Ba3ZrTi2O9 (Cmm2) by r²SCAN -> longest distance from Zr to its first shell of neighbours 2.104 Å
Cr<sub>4</sub>C<sub>3</sub>N (Pm-3m) by r2SCAN+rVV10 (remark: not the ground state) -> net magnetic moment 1.0 μB/atom
SnGaMn<sub>6</sub> (P-6m2), uniaxially strained by +1.6% along [0001] by GGA-PBEsol -> lattice constant a 5.217 Å, lattice constant c 4.234 Å, density 8.620 g/cm³, mean distance to the nearest neighbour 2.476 Å, shortest distance from Ga to its first shell of neighbours 2.613 Å, longest distance from Ga to its first shell of neighbours 2.627 Å
face-centered cubic Cu by rSCAN -> volume 11 Å³/atom; vs measured: volume = 11.81 Å³/atom (diffraction)
AgBaAs (P6<sub>3</sub>/mmc) by r²SCAN -> volume 28 Å³/atom; vs measured: volume = 27.32 Å³/atom (diffraction)
Ti<sub>2</sub>ZrSnO<sub>8</sub> (P-4m2) by GGA-PBEsol -> density 5.731 g/cm³, mean distance to the nearest neighbour 1.974 Å, lattice constant a 3.470 Å, lattice constant c 10.44 Å, mean distance from the Sn site to its 4 nearest neighbours 2.008 Å
InBP<sub>2</sub> (R3m), at a pressure of 3 GPa by GGA-PBE -> calculated band gap 0.0 eV
AlGa<sub>2</sub>YN<sub>4</sub> (Pm) by LDA -> calculated band gap 1.7 eV